Simulation summary

| Compound | Space group | System | lab value | Theory | Remark | Result |
|---|---|---|---|---|---|---|
| rock-salt CaO | Fm-3m, no. 225 | - | volume 13.94 Å³/atom (298 K, diffraction) | r²SCAN | - | cell volume per atom 13.9 Å^3/atom |
| Ti4C2TeSe | P-6m2, no. 187 | on the lattice of Zr4C2TeSe | - | rVV10 | - | theoretical Eg 0.00 eV |
| H4MnAs3NS6 | R3, no. 146 | - | - | HSE | - | magnetic moment 0.33 μ_B/atom |
| NaSbS2 | C2/m, no. 12 | -1.5% biaxial strain in the (001) plane | NaSbS2 (alloy, Fm-3m): smallest direct gap 2.0 eV (film, optical absorption) | r²SCAN | - | theoretical Eg^dir 0.568 eV |
| Zn2NF | I4_1/amd, no. 141 | - | - | r²SCAN | - | theoretical Eg^dir 0.943 eV |
| Sc3GaAl2N6 | Cm, no. 8 | +1.6% uniaxial strain along [001], other dimensions held | - | BLYP | - | directional harmonic mean hole mass ⟨1/mh*⟩⁻¹ 0.637 m₀ |
| TaCo | Cmcm, no. 63 | - | - | OFR2 | - | D(E) averaged from about 0.2 eV below to about 0.2 eV above EF 0.485 states/eV per atom; ⟨vF⟩ 2.848 10⁵ m/s |
| MgAg2SiOSe3 | Cm | - | - | GGA-PBEsol | - | formation enthalpy -0.75 eV/atom |
| Mg6Si2NF | Fm-3m | -1.6% biaxial strain in the (111) plane | - | TPSS | - | cell volume per atom 15.4 Å^3/atom |
| Ag2CuIn2 | C2/m, no. 12 | +3% biaxial strain in the (010) plane | - | r²SCAN | - | largest Cu–ligand distance in the first coordination shell 2.749 Å; strain along the (010) plane normal -2.749 % |
| BeAs2 | C2/c, no. 15 | at 12 GPa | - | revPBE0 | - | theoretical Eg^dir 1.761 eV |
| K2PdF6 | Fm-3m, no. 225 | - | - | PET-MAD-S 1.6 (machine-learned potential) | - | lowest zone-center optical phonon frequency (negative if imaginary) 45.56 cm^-1 |
| Y4Li4Se3STe4 | Pm, no. 6 | - | - | r²SCAN | - | theoretical Eg 2.21 eV |
| Sr3CoVO6 | R-3c, no. 167 | - | - | PBE+U | - | formation enthalpy -2.66 eV/atom |
| C14H10N2 | P2_1/c, no. 14 | at 0.5 GPa | - | B3PW91 | - | theoretical Eg^dir 3.804 eV |
| PbCdSeTe | P3m1 | - | - | revTPSS | - | cell volume per atom 36.6 Å^3/atom |
| Mg12Zn2In3Ga | P-6, no. 174 | +3% biaxial strain in the (10-10) plane | - | HSE | - | cell volume per atom 22.2 Å^3/atom |
| CoPt6In | P4/mmm, no. 123 | +1% biaxial strain in the (001) plane | - | DFT-LDA | not the ground state | cell volume per atom 14.7 Å^3/atom |
| Zn4TeSSe2 | Pm, no. 6 | Pm order with 46% unlike pairs | - | PET-OMat-S (machine-learned potential) | - | energy per atom referenced to the Pm-ordered phase with 62% unlike pairs -4.236 meV per atom |
| MgPb3S4 | C2/m, no. 12 | -1% biaxial strain in the (001) plane | - | rSCAN | - | directional harmonic mean hole mass ⟨1/mh*⟩⁻¹ 0.240 m₀ |
| Pt10NiPd | Cm, no. 8 | - | - | r²SCAN | doubtful | theoretical Eg 0.00 eV |
| Rb2K2AuBr2Cl | P2/m, no. 10 | +2.4% biaxial strain in the (001) plane | - | revPBE0 | - | theoretical Eg 4.61 eV |
| SnCd3Se4 | I4/mmm | -2% biaxial strain in the (001) plane | - | GGA-PBEsol | - | D(E) averaged from about 0.2 eV below to about 0.2 eV above EF 0.187 states/eV per atom; ΔE vs. the undeformed cell 8.815 meV per atom; average in-plane normal stress (+ tensile, − compressive) -3.051 GPa |
| cubic SrMn7O12 | - | - | - | r²SCAN | - | cell volume per atom 10.1 Å^3/atom |
| HfCr4In3 | P4/mmm | - | - | GGA-PBEsol | - | bulk modulus 110 GPa |
| LaScO3 | Imma, no. 74 | - | - | RPA@r2SCAN | - | formation enthalpy -3.79 eV/atom |
| In3Ga5Sb5As3 | Pmm2, no. 25 | +1.5% biaxial strain in the (100) plane | - | r²SCAN | - | ΔE vs. the undeformed cell 4.350 meV per atom; average in-plane normal stress (+ tensile, − compressive) 1.657 GPa |
| ZrW2Se4Te2 | P3m1, no. 156 | - | - | r2SCAN+rVV10 | - | formation enthalpy -0.58 eV/atom |
| TaIr2 | P6422 | - | - | PET-MAD-S 1.6 (machine-learned potential) | - | cell volume per atom 15.7 Å^3/atom |
| ZrAuSn | Pnma, no. 62 | - | - | GGA-PBEsol | - | cell volume per atom 20.2 Å^3/atom |
| Al2GeO | I-42d, no. 122 | - | - | SevenNet-l3i5 (machine-learned potential) | - | elastic modulus C44 48.49 GPa; Poisson's ratio (Hill) 0.404; longitudinal sound velocity vl (polycrystalline) 8.006 km/s; transverse elastic wave velocity in the polycrystal 3.215 km/s; Debye temperature ΘD from the average sound velocity 449.8 K |
| Ta2V4FeIr | Pm, no. 6 | - | - | BLYP | - | D(E) averaged from about 0.2 eV below to about 0.2 eV above EF 0.730 states/eV per atom |